compound & space group & case & method & remark & result & measured \\
\hline
SrHfZn$_6$Ge$_3$ & #174 & biaxially strained by +1.6% in the (0001) plane & DFT (PBEsol) & - & volume per atom 17.8 Å3/atom & - \\
LaIn$_3$ & #221 & - & DFT-LDA & - & N(E) within ~0.2 eV of E$_F$ 0.532 states/eV per atom; average Fermi velocity 5.838 10⁵ m/s & - \\
W$_3$MoS$_7$Te & - & 2D sheet, isotropic in-plane strain of -1.2% & HSE06@PBE & doubtful & EA 3.18 eV & - \\
SrCaMg$_4$Sb$_4$ & #10 & - & DFT (PBEsol) & - & volume per atom 28.7 Å3/atom & - \\
Hf$_2$InC MAX phase & - & - & WC & - & N(E) within ~0.2 eV of E$_F$ 0.248 states/eV per atom & - \\
Mg$_3$Sc$_2$N$_4$ & #15 & - & DFT (PBE) & - & hole effective mass m$_h$* harmonically averaged over directions 0.520 mₑ & - \\
MgLuIn$_3$Zn$_3$ & #115 & - & DFT (PBE) & - & calculated bandgap energy 0.00 eV & - \\
ordered Sc$_{0.75}$In$_{0.25}$N & #221 & - & WC & - & volume per atom 11.6 Å3/atom & - \\
KBiHf$_2$O$_6$ & #38 & external pressure of 10 GPa & HSEsol & - & calculated lowest direct bandgap 5.353 eV & - \\
ZrPtS$_2$Se$_2$ & #12 & biaxially strained by -1% in the (100) plane & CHGNet 0.3.0+D3(BJ) (machine-learned potential) & - & volume per atom 20.2 Å3/atom & - \\
CdIn$_2$Se$_4$ & #121 & biaxially strained by -1.2% in the (001) plane & HSE06@PBE & - & calculated lowest direct bandgap 1.494 eV & unstrained CdIn2Se4 (pseudocubic, P-42m): smallest direct gap 1.72 eV (300 K, optical) \\
ReW$_2$O$_9$ & #164 & -3% uniaxial deformation along [11$\bar{2}$0] & DFT-LDA & - & mean transverse strain ε$_{trans}$ 1.075 % & - \\
AlCoPtNi & #47 & -2% uniaxial deformation along [001] & DFT-LDA & - & N(E) within ~0.2 eV of E$_F$ 1.089 states/eV per atom; average Fermi velocity 2.427 10⁵ m/s; spin polarization P close to the Fermi level -39.75 %; highest spin moment of any atom 1.046 μB & - \\
stannite Ag$_2$CoSnS$_4$ & - & - & SevenNet-0 (machine-learned potential) & - & volume per atom 22.6 Å3/atom & - \\
δ′-NbN & P63/mmc & started as P63/mmc & DFT (PBEsol) & - & heat of formation -1.36 eV per atom & NbN (phase not stated): formation enthalpy -236.4 kJ/mol (298.15 K) \\
Cr$_4$ZnSiC$_2$ & #187 & biaxially strained by +1.6% in the (0001) plane & DFT (PBE) & - & calculated bandgap energy 0.00 eV & - \\
ordered InAs$_{0.5}$P$_{0.5}$ & #156 & - & rSCAN & - & volume per atom 26.9 Å3/atom & - \\
Ba$_2$MnS$_3$ & #174 & - & DFT (PBE) & - & highest spin moment of any atom 4.191 μB & Ba2MnS3 (orthorhombic Pnma): ordered moment 3.38 μB (single crystal, for Mn, 4 K, single-crystal neutron diffraction) \\
BaNi$_2$V$_2$O$_8$ & #148 & - & PBE+U & - & volume per atom 13.2 Å3/atom & volume 12.55 Å³/atom (diffraction) \\
Pb$_3$C$_2$Ge & #156 & - & rSCAN & doubtful: it includes the strain energy of another functional's geometry & heat of formation 1.16 eV per atom & - \\
NbSSe & - & 2D sheet, isotropic in-plane strain of -0.75% & GFN1-xTB (tight binding) & - & lowest Γ-point phonon frequency excluding acoustic modes (imaginary reported as negative) 140.7 cm-1 & - \\
TiZr$_2$S$_6$ & - & 2D sheet, uniaxial strain of -1.2% in the sheet plane, transverse to the shortest primitive vector & DFT (r2SCAN) & - & ionization potential (IP) 6.39 eV & - \\
cubic BaZrO3 & Pm-3m & - & DFT (r2SCAN) & - & bulk elastic modulus 163 GPa & - \\
CaLaAlO$_4$ & #107 & biaxially strained by +1% in the (110) plane & DFT (PBE) & - & volume per atom 12.5 Å3/atom & - \\
L12 ScAl3 & Pm-3m & - & DFT (PBE) & without LO-TO splitting & highest optical phonon frequency at Γ 329 cm-1 & - \\
PbTiO$_3$ & #221 & fixed PbZrO$_3$ cell & GW (G0W0@PBE) & - & calculated lowest direct bandgap 2.718 eV & - \\
Si2SnGeO8 & Cmm2 & - & DFT (PBEsol) & - & ρ$_{calc}$ 5.607 g/cc; nearest-neighbor distance averaged over all atoms 1.819 Å; lattice parameter a 6.139 Å; lattice parameter b 6.275 Å; unit-cell parameter c 5.773 Å; average distance from the Si site to its 6 nearest neighbors 1.814 Å & - \\
InAl3O6 & Cm & - & DFT (PBE) & - & hole effective mass m$_h$* harmonically averaged over directions 3.040 mₑ & - \\
ZrTiSn$_2$S$_8$ & - & 2D sheet, isotropic in-plane strain of +0.75% & DFT (PBEsol) & - & EA 5.81 eV & - \\
Ag$_2$Cu$_3$Se$_4$ & #215 & biaxially strained by +1.6% in the (001) plane & SevenNet-l3i5 (machine-learned potential) & - & total energy per atom referenced to zero strain 0.769 meV atom⁻¹; average in-plane normal stress (+ tensile, − compressive) 0.373 GPa & - \\
ordered GaP$_{0.2}$Sb$_{0.8}$ & #123 & - & DFT-LDA & - & volume per atom 20.5 Å3/atom & - \\
B2 AuCd & #221 & - & DFT-LDA & - & volume per atom 17.8 Å3/atom & volume 18.30 Å³/atom (diffraction) \\